Crystal & Space group & Theory & Calculated direct band gap [eV] & experimental value \\
\hline
OF₂ & I4₁/amd & mTASK & 5.058 & - \\
Ba2ZrSnO6 & Fm-3m & evGW0@r2SCAN & 6.407 & BaZr0.5Sn0.5O3 (alloy, Pm-3m): band gap = 4.2 eV (UV-vis diffuse reflectance at room temperature) \\